Computed values

* ScZrTi$_{2}$P$_{2}$ (I4mm): r2SCAN bulk modulus 140 GPa
* BeSiBi$_{2}$ (I-42d): r2SCAN+SOC energy of formation 0.33 eV/atom
* orthorhombic copper germanate (Pmma): MACE-MPA-0+D3(BJ) (machine-learned potential) (remark: not the ground state) lowest optical phonon at the zone centre (negative if imaginary) 56.68 cm⁻¹
* Ta$_{3}$RuN$_{4}$ (P-3m1): PET-MAD-S 1.6 (machine-learned potential) bulk modulus 299 GPa
* LiCd2GaS4 (I-42m), +3% biaxial strain in the (001) plane, other dimensions held: HSE06 mean distance to the nearest neighbour 2.413 Å, longest distance from S to its first shell of neighbours 2.581 Å
* Heusler TiRu2Sn (Fm-3m): PBEsol volume 15.1 Å³/atom
* TaVIr$_{2}$ (I-4m2): PBEsol lowest optical phonon at the zone centre (negative if imaginary) 113.1 cm⁻¹
* SrLiAuGeS$_{2}$Se$_{2}$ (P1): r2SCAN volume 24.0 Å³/atom
* WRu$_{2}$Ag (Ama2), with the lattice vectors of WRu$_{2}$Ir: PBEsol electron-phonon coupling constant λ 0.485, electrons' mean free path at 300 K 3.783 nm
* TiNb4 (R-3m): PET-OMAD-S (machine-learned potential) volume 17.3 Å³/atom
* B19 WIr (Pmma), +1.5% (100) biaxial strain, out-of-plane dimension fixed: MS1 calculated band gap 0.00 eV
* Ni$_{2}$Si$_{3}$ (P6$_{3}$/mmc): PET-OMat-S (machine-learned potential) (remark: without LO-TO splitting) top optical phonon 368 cm-1
* SnPt$_{2}$S$_{6}$ (C2/m): rVV10 mean electron mass 0.58 m_e
* Ti$_{2}$Cd (I4/mmm), with the lattice vectors of Ti$_{2}$Ir: BEEF-vdW (remark: without LO-TO splitting) top optical phonon 336 cm-1
* CsBrF2 (R-3m), +1.5% biaxial strain in the (0001) plane: MS0 energy relative to the unstrained cell 0.373 meV/atom, mean in-plane stress, positive in tension 0.362 GPa
* Zn2ZrO4 (Imma): SevenNet-l3i5+D3(BJ) (machine-learned potential) energy of formation -2.18 eV/atom
* Pt2Mo-type MoNi$_{2}$, -1.5% biaxial strain parallel to (001): r2SCAN+rVV10 volume 11.7 Å³/atom
* 4Hb-tantalum disulfide (P6$_{3}$/mmc), -0.75% biaxial strain parallel to (11-20): rVV10 (remark: without LO-TO splitting) top optical phonon 379 cm-1; vs experiment: unstrained TaS2 (2H, P63/mmc): highest zone-centre phonon = 404 cm⁻¹ (single crystal, 300 K, Raman spectroscopy)
* AuIn2 (Fm-3m), +1% biaxial strain in the (110) plane: PBEsol lowest optical phonon at the zone centre (negative if imaginary) 111.8 cm⁻¹
* NiPd$_{3}$Ag (C2/c): HSE06 calculated band gap 0.00 eV
* Y$_{2}$CoGa$_{3}$ (Cm): r2SCAN electron-phonon coupling constant λ 0.738, electrons' mean free path at 300 K 2.902 nm
* Cs2AgTaSe4 (Fddd): HSE06 mean electron mass 2.23 m_e
* CsScS$_{2}$ (P6$_{3}$/mmc): r2SCAN (remark: without LO-TO splitting) top optical phonon 364 cm-1
* Ca$_{3}$MgN (Pm-3m): PET-MAD-S 1.6 (machine-learned potential) longitudinal speed of sound in a polycrystal 5.970 km/s, transverse speed of sound in a polycrystal 3.556 km/s, elastic Debye temperature 401.3 K